PET-OMAD-S (machine-learned potential) predicts that In4P3As (space group P-43m) has a polycrystalline shear modulus in the Voigt-Reuss-Hill approximation of 29.93 GPa, a modulus of elasticity (Hill average) of 77.33 GPa, a c11 of 87.42 GPa, a c12 of 49.10 GPa, a c44 of 40.36 GPa and a Poisson's ratio (Hill) of 0.292.
PET-MAD-S 1.6 (machine-learned potential) gives Ba2MgWSe6 (space group Fm-3m) a polycrystalline longitudinal elastic wave velocity vl of 3.911 km/s, a polycrystalline shear wave velocity of 2.045 km/s and an elastic Debye temperature θD of 228.3 K.
WC predicts that rhombohedral potassium niobium oxide (at 4 GPa) has a conduction-band effective mass of 0.55 mₑ.
GW (G0W0@PBEsol) predicts that PTO (PbTiO3) (space group P4mm) (+1.5% isotropic strain within the (001) plane) has a theoretical direct gap Eg,dir of 3.635 eV.
As measured, Ba (Im-3m) has a volume of 62.50 Å³/atom (5 K, diffraction). PBEsol gives barium metal (Ba) (space group Im-3m) a V/N of 58.2 Å3/atom.
r²SCAN predicts that NbWSi4 (space group Cmmm) has a B0 of 206 GPa.
LDA gives Li2CN2 (space group I4/mmm) (+3% biaxial strain in the (001) plane, other dimensions held) an orientationally averaged effective hole mass (harmonic average) of 1.099 mₑ, a strain energy per atom of 5.366 meV/atom and a mean in-plane stress (negative in compression) of 2.794 GPa.
r²SCAN predicts that GaBP2 (space group P3m1) has a V/N of 15.8 Å3/atom.